{"compound": "Pb2Ge3Se5", "space_group": "R-3m", "method": "optB88-vdW", "remark": "doubtful: it includes the strain energy of another functional's geometry", "formation energy [eV per atom]": -0.43}
{"compound": "B4N2PSb", "space_group": "Cm", "method": "TM", "remark": "doubtful: it includes the strain energy of another functional's geometry", "formation energy [eV per atom]": 0.02}
{"compound": "SnPbO2", "space_group": "Pmmn", "method": "mBEEF", "remark": "doubtful: it includes the strain energy of another functional's geometry", "formation energy [eV per atom]": -1.06}
{"compound": "La2BaN2", "space_group": "I4/mmm", "method": "PET-MAD-S 1.6 (machine-learned potential)", "formation energy [eV per atom]": -1.06}
{"compound": "CdMnTi2C", "space_group": "P4/mmm", "method": "GAM", "remark": "doubtful: a missing or small moment may come from starting with too little spin, or none", "formation energy [eV per atom]": 0.12}
{"compound": "InNiAu2Co", "space_group": "P3m1", "method": "MACE-MPA-0 (machine-learned potential)", "formation energy [eV per atom]": 0.26}
{"compound": "Co4InSn2Sb", "space_group": "I4/mmm", "method": "DFT-LDA", "formation energy [eV per atom]": 0.31}
{"compound": "SrSc2HfO6", "space_group": "R-3", "method": "r2SCAN meta-GGA", "formation energy [eV per atom]": -3.65}
{"compound": "Zr6WSb2", "space_group": "P-62m", "method": "DFT (PBEsol)", "formation energy [eV per atom]": -0.45}
{"compound": "Co4WTa", "space_group": "P-3m1", "method": "rSCAN", "remark": "doubtful: it includes the strain energy of another functional's geometry", "formation energy [eV per atom]": 0.06}
{"compound": "ZnMgO2", "space_group": "Cm", "method": "r²SCAN+D3(BJ)", "remark": "doubtful: it includes the strain energy of another functional's geometry", "formation energy [eV per atom]": -2.32}
{"compound": "InCuGd", "space_group": "P-62m", "method": "DFT (PBEsol)", "formation energy [eV per atom]": -0.44}
{"compound": "SrBaGe4O6", "space_group": "Amm2", "method": "DFT (PBEsol)", "formation energy [eV per atom]": -1.93}
{"compound": "NiSc2In", "space_group": "P4/mmm", "method": "BEEF-vdW", "formation energy [eV per atom]": -0.47}
{"compound": "In2Zn2N2SO", "space_group": "Pm", "method": "HSE06 hybrid DFT", "remark": "doubtful: it includes the strain energy of another functional's geometry", "formation energy [eV per atom]": -0.48}
{"compound": "Cr2MoNb2N5", "space_group": "P1", "method": "DFT (PBEsol)", "formation energy [eV per atom]": -0.75}
{"compound": "AlMo4", "space_group": "I4/m", "method": "DFT (PBEsol)", "formation energy [eV per atom]": -0.11}
{"compound": "Cd3SnSSe3", "space_group": "I4mm", "method": "MACE-MPA-0 (machine-learned potential)", "formation energy [eV per atom]": -0.48}
{"compound": "Cd4PbS5", "space_group": "I4/mmm", "method": "r2SCAN meta-GGA", "formation energy [eV per atom]": -0.67}
{"compound": "Pd3Ni4", "space_group": "I4/mmm", "method": "HSE06 hybrid DFT", "remark": "doubtful: it includes the strain energy of another functional's geometry", "formation energy [eV per atom]": -0.10}
{"compound": "Nb2TaIrO8", "space_group": "Imm2", "method": "r2SCAN meta-GGA", "formation energy [eV per atom]": -2.43}
{"compound": "Ga2HgMnSr", "space_group": "P4/mmm", "method": "r2SCAN meta-GGA", "formation energy [eV per atom]": -0.21}
{"compound": "Hf5FeZn4", "space_group": "P4/mmm", "method": "SevenNet-l3i5 (machine-learned potential)", "remark": "doubtful: it relaxed to a cell whose proportions differ from the given one's by over 8%", "formation energy [eV per atom]": -0.26}
{"compound": "In7Pd3", "space_group": "Im-3m", "method": "r2SCAN meta-GGA", "formation energy [eV per atom]": -0.45, "lab value": "formation enthalpy = -430 kJ/mol (at 300 K, by direct drop calorimetry)"}
{"compound": "Ga4SrBaO8", "space_group": "P1", "method": "MACE-MPA-0 (machine-learned potential)", "formation energy [eV per atom]": -2.37}
{"compound": "Ta2Ge", "space_group": "I4/mmm", "method": "PET-OMat-S (machine-learned potential)", "formation energy [eV per atom]": -0.13}
{"compound": "NiTi2Si2", "space_group": "P4/mbm", "method": "r2SCAN meta-GGA", "formation energy [eV per atom]": -0.77}
{"compound": "In4Y", "space_group": "P2_1/m", "method": "rev-vdW-DF2", "formation energy [eV per atom]": -0.30}
{"compound": "V2TiC2", "space_group": "Immm", "method": "r²SCAN-L", "formation energy [eV per atom]": -0.73}
{"compound": "C6H4F4Br2N2", "space_group": "P-1", "method": "r²SCAN+D3(BJ)-ATM", "formation energy [eV per atom]": -0.53}
{"compound": "Ga3As2Sb", "space_group": "P-3m1", "method": "PET-OMat-S (machine-learned potential)", "formation energy [eV per atom]": 0.00}
{"compound": "Y3CuO", "space_group": "P4/mbm", "method": "MACE-MPA-0 (machine-learned potential)", "formation energy [eV per atom]": -1.26}